Computed values

formula & symmetry & case & method & result & observed \\
\hline
Zr2Hf2Se7Te & Pm, monoclinic & - & HSE06+D3 & unit-cell parameter a 6.540 Å; unit-cell parameter b 3.790 Å; c 12.82 Å; crystal density 6.373 g/cm³; mean NN distance 2.680 Å; ∠(a, c) of the conventional cell 90.19 deg & - \\
Sc2Bi2Sb2Te9 & Cm & at 4 GPa & r2SCAN+D3(BJ) & unit-cell parameter a 20.00 Å; unit-cell parameter b 4.139 Å; c 13.90 Å; crystal density 7.050 g/cm³; mean NN distance 2.903 Å; shortest Sc–neighbor distance in the first coordination shell 2.871 Å & - \\
CaAuBi & P63/mmc & at 4 GPa & r2SCAN & unit-cell parameter a 4.731 Å; c 7.823 Å; crystal density 9.769 g/cm³; mean NN distance 2.941 Å; shortest Ca–neighbor distance in the first coordination shell 3.359 Å; longest Ca–X distance (X = first-shell neighbor) 3.359 Å & - \\
La2Te2S & R-3m, rhombohedral & ε_biax = -1.5% in the (0001) plane & HSE06+D3 & unit-cell parameter a 4.403 Å; c 31.28 Å; crystal density 5.360 g/cm³; mean NN distance 3.080 Å; shortest La–neighbor distance in the first coordination shell 3.072 Å; longest La–X distance (X = first-shell neighbor) 3.111 Å & - \\
Ga2Cu2STe3 & P1, triclinic & - & HSE06 & unit-cell parameter a 5.877 Å; unit-cell parameter b 5.910 Å; c 7.112 Å; crystal density 5.607 g/cm³; mean NN distance 2.433 Å & - \\
RuSr2BaSb2O6 & P3m1, trigonal & ε_biax = +1% in the (0001) plane & r2SCAN & unit-cell parameter a 5.766 Å; c 6.753 Å; crystal density 6.432 g/cm³; mean NN distance 2.212 Å; shortest Sb–neighbor distance in the first coordination shell 2.030 Å; longest Sb–X distance (X = first-shell neighbor) 2.056 Å & - \\
Sc2Ni9Ga & P4/mmm & -1.2% biaxial strain in the (001) plane & PBEsol & unit-cell parameter a 3.591 Å; c 10.87 Å; crystal density 8.148 g/cm³; mean NN distance 2.505 Å; shortest Ni–neighbor distance in the first coordination shell 2.470 Å; longest Ni–X distance (X = first-shell neighbor) 2.602 Å & - \\
Ga3B2As5 & Imm2 & - & HSE06 & unit-cell parameter a 3.720 Å; unit-cell parameter b 18.64 Å; c 5.399 Å; crystal density 5.369 g/cm³; mean NN distance 2.203 Å & - \\
Bi2TeI & R-3m & -2.4% biaxial strain in the (0001) plane & r2SCAN+D3(BJ) & unit-cell parameter a 4.276 Å; c 56.92 Å; crystal density 7.433 g/cm³; mean NN distance 3.079 Å; shortest I–neighbor distance in the first coordination shell 3.261 Å; longest I–X distance (X = first-shell neighbor) 3.261 Å & unstrained Bi2TeI (R-3m): a = 4.38 Å (XRD) \\
Sn2Cu2Ca & C2/m, monoclinic & - & r2SCAN & unit-cell parameter a 10.92 Å; unit-cell parameter b 4.223 Å; c 4.807 Å; crystal density 6.359 g/cm³; mean NN distance 2.669 Å; ∠(a, c) of the conventional cell 107.6 deg & a = 10.943, b = 4.222, c = 4.834 Å (diffraction, on the paper's own axes) \\
KBi2NbO6 & C2/m & - & PBEsol & unit-cell parameter a 12.58 Å; unit-cell parameter b 5.652 Å; c 9.030 Å; crystal density 6.994 g/cm³; mean NN distance 2.099 Å; ∠(a, c) of the conventional cell 107.2 deg & - \\
CdKCO3F & P-6m2, hexagonal & - & r2SCAN & unit-cell parameter a 5.052 Å; c 4.436 Å; crystal density 3.904 g/cm³; mean NN distance 1.763 Å & a = 5.129, c = 4.428 Å (hexagonal KCaCO3F-type, 300 K, powder XRD) \\
InAl4PAs4 & Imm2 & - & r2SCAN & unit-cell parameter a 4.040 Å; unit-cell parameter b 4.040 Å; c 28.63 Å; crystal density 3.933 g/cm³; mean NN distance 2.457 Å & - \\
C4H6 & C2/m, monoclinic & - & r2SCAN+D3(BJ) & unit-cell parameter a 7.276 Å; crystal density 1.033 g/cm³; mean NN distance 1.115 Å; ∠(a, c) of the conventional cell 103.7 deg; shortest H–neighbor distance in the first coordination shell 1.091 Å; longest H–X distance (X = first-shell neighbor) 1.093 Å & a = 7.159, b = 6.455, c = 4.078 Å (5 K, high-resolution neutron powder diffraction, on the paper's own axes) \\
Re3TaTi & Fmm2, orthorhombic & - & r2SCAN & unit-cell parameter a 3.125 Å; unit-cell parameter b 4.520 Å; c 21.89 Å; crystal density 16.91 g/cm³; mean NN distance 2.672 Å; shortest Ta–neighbor distance in the first coordination shell 2.726 Å & - \\
In2CO & R-3m, rhombohedral & ε_biax = -0.8% in the (0001) plane & r2SCAN & unit-cell parameter a 3.449 Å; c 34.18 Å; crystal density 7.290 g/cm³; mean NN distance 2.237 Å; shortest In–neighbor distance in the first coordination shell 2.176 Å; longest In–X distance (X = first-shell neighbor) 2.479 Å & - \\